In3AlP3As [P3m1], +0.75% uniaxial strain along [0001] by GLLB-SC → harmonic mean of the directional hole effective masses 0.216 m_e
Ge2Au2Te5 [P-3m1], P-3m1 order with 0% unlike pairs by PBE (remark: doubtful: it includes the strain energy of another functional's geometry) → energy per atom referenced to the P$\bar{3}$m1-ordered phase with 29% unlike pairs 2.522 meV atom⁻¹
W$_3$MoS$_8$ [Pmm2, no. 25], -1.5% (010) biaxial strain by GLLB-SC → calculated E$_g$^dir 1.724 eV [observed: Mo0.25W0.75S2 (alloy, P63/mmc): band gap = 2.27 eV (1 layer, 300 K, scanning tunnelling spectroscopy)]
V$_5$BSi$_3$ [P6$_3$/mcm, no. 193] by PBE → highest spin magnetic moment among all atomic sites 0.000 μB
AuAlTi$_2$O$_6$ [Pmm2, no. 25], at p = 10 GPa by LAK → calculated band gap E$_g$ 1.20 eV
B1 VC, +1% (001) biaxial strain by r2SCAN → average volume per atom 9.1 Å^3/atom [observed: unstrained VC (Fm-3m): volume = 9.14 Å³/atom (diffraction)]
SrMnBi$_2$ [I$\bar{4}$m2, no. 119] by B3LYP → magnetic moment 0.00 μB/atom
AgCoO$_2$ [R$\bar{3}$m, no. 166] by PBE (remark: without LO-TO splitting) → highest phonon wavenumber at q = 0 (without LO–TO splitting) 614 cm-1
Co$_4$GeSi$_3$ [P2$_1$, no. 4], uniaxial strain ∥ [010]: +3.6% by GFN1-xTB (tight binding) → average volume per atom 12.7 Å^3/atom
Ga$_5$PAs$_4$ [R3m, no. 160], +1% (0001) biaxial strain by PBEsol → harmonic mean of the directional hole effective masses 0.107 m_e, strain-induced change in total energy 2.101 meV atom⁻¹, average in-plane normal stress (+ tensile, − compressive) 1.618 GPa
Ba$_2$SrTi$_3$O$_9$ [P4mm, no. 99], (100)-plane biaxial strain: +3%, cell clamped out of plane by MACE-MPA-0 (machine-learned potential) → strain-induced change in total energy 16.66 meV atom⁻¹, average in-plane normal stress (+ tensile, − compressive) 6.166 GPa
Pb$_2$ZrTiO$_6$ [P4/mmm, no. 123] by MACE-MPA-0 (machine-learned potential) → VRH shear modulus G 78.98 GPa, VRH Young's modulus 204.5 GPa, elastic stiffness c11 272.3 GPa, elastic stiffness c12 122.6 GPa, elastic stiffness c13 105.8 GPa, elastic stiffness c33 283.2 GPa [observed: PbZr0.5Ti0.5O3 (alloy): shear modulus = 30 GPa (ceramic, sample possibly porous)]